{"formula": "Ta2NbV3Mn6", "sg": "Cmmm", "case": "+3% biaxial strain in the (010) plane", "xc": "DFT (PBEsol)", "volume [Å³ per atom]": 13.1}
{"formula": "tetragonal beryllium silver tin sulfide BeAg2SnS4", "sg": "I-42m", "xc": "r2SCAN meta-GGA", "volume [Å³ per atom]": 21.1}
{"formula": "Al5As4Sb", "sg": "I-4m2", "xc": "r2SCAN meta-GGA", "volume [Å³ per atom]": 24.1}
{"formula": "RhCu2Al2", "sg": "P3m1", "xc": "r2SCAN meta-GGA", "volume [Å³ per atom]": 14.3}
{"formula": "cubic intermetallic Mo6SnPt", "sg": "Pm-3", "xc": "optB88-vdW", "volume [Å³ per atom]": 16.3}
{"formula": "monoclinic potassium lithium thorium oxide K2Li2ThO4", "sg": "C2/m", "xc": "MACE-MPA-0 (machine-learned potential)", "volume [Å³ per atom]": 16.2}
{"formula": "rhombohedral CdCN2", "sg": "R-3m", "case": "+1.6% equibiaxial strain in (11-20)", "xc": "r2SCAN meta-GGA", "volume [Å³ per atom]": 13.5, "measured": "unstrained CdCN2 (R-3m): volume 13.10 Å³/atom (diffraction)"}
{"formula": "rhombohedral intermetallic Ca2Mg3Cu", "sg": "R-3m", "xc": "AM05", "volume [Å³ per atom]": 24.6}
{"formula": "KSbSe2", "sg": "C2/c", "xc": "BEEF-vdW", "volume [Å³ per atom]": 35.7, "measured": "KSbSe2 (P-1): volume 30.48 Å³/atom (diffraction)"}
{"formula": "tetragonal intermetallic Ta2MnFeRu4", "sg": "I4/mmm", "xc": "PET-OMat-S (machine-learned potential)", "volume [Å³ per atom]": 14.7}
{"formula": "tetragonal CaSiN2", "sg": "I-42d", "xc": "PET-MAD-S 1.6 (machine-learned potential)", "volume [Å³ per atom]": 12.0, "measured": "CaSiN2 (Pbca): volume 12.11 Å³/atom (150 K, diffraction)"}
{"formula": "tetragonal yttrium nickel germanide YNi2Ge2", "sg": "I4/mmm", "xc": "r2SCAN meta-GGA", "volume [Å³ per atom]": 15.9}
{"formula": "orthorhombic intermetallic Fe6SnPb5", "sg": "Imm2", "xc": "r2SCAN meta-GGA", "volume [Å³ per atom]": 20.2}
{"formula": "tetragonal intermetallic BaCa4Mg", "sg": "P4/mmm", "xc": "r²SCAN+SOC", "volume [Å³ per atom]": 42.8}
{"formula": "hexagonal Si2CGe", "sg": "P63mc", "case": "-1.5% equibiaxial strain in (0001)", "xc": "GFN1-xTB (tight binding)", "volume [Å³ per atom]": 16.2}
{"formula": "trigonal ordered Sn1.5Si1.5Pb", "sg": "P3m1", "xc": "DFT (PBEsol)", "volume [Å³ per atom]": 30.1}